Simulation summary

## Ti4O5 (I4/m), at 3 GPa
PBE results
mean atomic volume: 10 Å³/atom

## YTaO4 (I-4m2)
r²SCAN results
remark: doubtful: it includes the strain energy of another functional's geometry
E_f: -3.5 eV atom⁻¹
lab value: YTaO4 (M' monoclinic, P2/c): formation enthalpy -2067 kJ/mol (powder, 298 K, oxide melt solution calorimetry with literature oxide enthalpies)

## In3NPAs (Imm2), +2.25% shear strain between [010] and [001]
PET-MAD-S 1.6+D3(BJ) (machine-learned potential) results
strain-induced change in total energy: 1.686 meV atom⁻¹
τ_shear: 1.028 GPa

## t-Te, under uniaxial strain of +1.5% in the [11-20] direction, other dimensions fixed
r2SCAN+D3(BJ) results
strain-induced change in total energy: 0.599 meV atom⁻¹
uniaxial stress (+ tensile, − compressive): 0.442 GPa

## TeBr2 (P42/mnm, No. 136), at 2 GPa
r2SCAN+D3(BJ) results
ΔV/V0: -13.89 %

## MgCdZn2O4 (Pm, No. 6)
MACE-MPA-0 (machine-learned potential) results
E_f: -1.7 eV atom⁻¹

## LaVO2S (P4/mmm)
PET-OMat-S (machine-learned potential) results
remark: not the ground state
compression modulus: 125 GPa

## InGaS2 (Pmn21, No. 31)
PBEsol results
calculated minimum direct band gap: 1.652 eV